Computed values

We ran GGA-PBEsol on InGaSbN (P4/nmm) (remark: without LO-TO splitting) and found that its ω_max(Γ) is 531 1/cm.

When BePb3S4 (I-42m) is calculated with HSE, the cell volume per atom is 28.8 Å^3/atom.

When HfTaGaC (P-3m1) (+1% biaxial strain in the (11-20) plane, other dimensions held) is calculated with r²SCAN, the min. optical phonon freq. at Γ (imag. as negative) is 56.04 1/cm.

We ran r²SCAN on orthorhombic zinc germanium nitride (uniaxially strained by +2% along [100]) (remark: without LO-TO splitting) and found that its ω_max(Γ) is 779 1/cm. Experimentally, unstrained ZnGeN2 (Pna21) has a highest zone-centre phonon of 785.9 cm⁻¹ (single crystal, polarized micro-Raman).

We ran GGA-PBEsol on L21 TiNi2Ga and found that its cell volume per atom is 12.3 Å^3/atom. Experiment gives it a volume of 12.71 Å³/atom (diffraction).

We ran LDA on NaAgZnSiTe4 (I-4) (remark: doubtful: the cell and its end members may not have kept one structure) and found that its Na2ZnSiTe4–Ag2ZnSiTe4 mixing energy (I-4 endmembers as reference) is 12.39 meV per atom.

When SrSnP2O8 (C2/m) is calculated with r²SCAN+D3(BJ), the min. optical phonon freq. at Γ (imag. as negative) is -25.42 1/cm, the mean high-frequency relative permittivity is 2.787 and the mean long-wavelength refractive index is 1.669.

We ran PET-MAD-S 1.6 (machine-learned potential) on Hf2InN (P6_3/mmc) and found that its compression modulus is 126 GPa.

We ran HSE on YHfPdCu (F-43m) and found that its N(E) within ~0.2 eV of E_F is 0.498 states/eV per atom and its Fermi-surface average of v_F is 4.515 10⁵ m/s.

When Ca2CuO4 (I4/mmm) is calculated with r²SCAN (remark: without LO-TO splitting), the ω_max(Γ) is 674 1/cm.

We ran mBEEF on Rb2LiAlF6 (P-3m1) and found that its theoretical band gap E_g is 8.14 eV.

We ran GGA-PBEsol on ordered HgS0.25Te0.75 (C2/m) and found that its average Hg-site bond length (6 nearest neighbors) is 2.944 Å.

When BeCN2 (I-4m2) (at 10 GPa) is calculated with evGW0@PBEsol, the theoretical band gap E_g is 6.14 eV.

We ran r²SCAN on ScRu6P4 (P-6m2) and found that its formation enthalpy is -0.80 eV atom⁻¹.

We ran GGA-PBEsol on CsKPdGe2 (P-6m2) (remark: without LO-TO splitting) and found that its ω_max(Γ) is 391 1/cm.

We ran r²SCAN+SOC on TiIr7 (Fm-3m) and found that its cell volume per atom is 14.2 Å^3/atom.

When BaPtO3 (Cmcm) is calculated with GGA-PBEsol, the min. optical phonon freq. at Γ (imag. as negative) is 81.07 1/cm, the direction-averaged lattice contribution to the thermal conductivity at room temperature is 20.09 W/mK and the isotropic average of the lattice thermal conductivity tensor at room temperature in the absence of isotopic disorder is 20.35 W/mK.

When Cd2MgHg2ZnS6 (Cm) is calculated with r²SCAN (remark: without LO-TO splitting), the ω_max(Γ) is 354 1/cm.

When ordered LaAl1.5Ga0.5 (Pmm2) (in the La2Al3Si lattice) is calculated with GGA-PBEsol, the resistivity ρ at 300 K is 44.4 μΩ-cm.

When Nb2Pd (P4/nmm) is calculated with MS-B86bl, the cell volume per atom is 16.9 Å^3/atom.

When Li2BaI4 (C2/m) is calculated with LC-ωPBE, the compression modulus is 9 GPa.

When Ti3InN (Pm-3m) is calculated with r²SCAN (remark: without LO-TO splitting), the ω_max(Γ) is 579 1/cm.

When TaNb2Mn (Immm) is calculated with r²SCAN, the min. optical phonon freq. at Γ (imag. as negative) is 137.4 1/cm.

We ran r²SCAN on Zr2AlN (R3m) and found that its theoretical band gap E_g is 0.00 eV.

When Li3CeBi2 (P-3m1) (+1.5% (10-10) biaxial strain) is calculated with HISS, the theoretical band gap E_g is 0.45 eV.

When ordered Hg0.25Zn0.75S0.5Se0.5 (Cmm2) is calculated with HISS, the Debye temperature from elastic constants is 265.9 K.

We ran r²SCAN on TaPd2 (Immm) and found that its resistivity ρ at 300 K is 16.8 μΩ-cm.

We ran r²SCAN on ZnSiPSb (Cc) and found that its formation enthalpy is -0.17 eV atom⁻¹.

We ran GGA-PBEsol on Ca2PCl (R-3m) and found that its mean long-wavelength refractive index is 2.397.

We ran MVS on Gd3Pd2Rh4In3 (Imm2) and found that its magnetic moment per atom is 1.82 μ_B/atom.

When SrLaAuSTe2 (Cmcm) (-0.8% (001) biaxial strain) is calculated with r²SCAN+rVV10, the cell volume per atom is 28.5 Å^3/atom.

We ran HSE on Pt6In2N (Fm-3m) and found that its N(E) within ~0.2 eV of E_F is 0.372 states/eV per atom.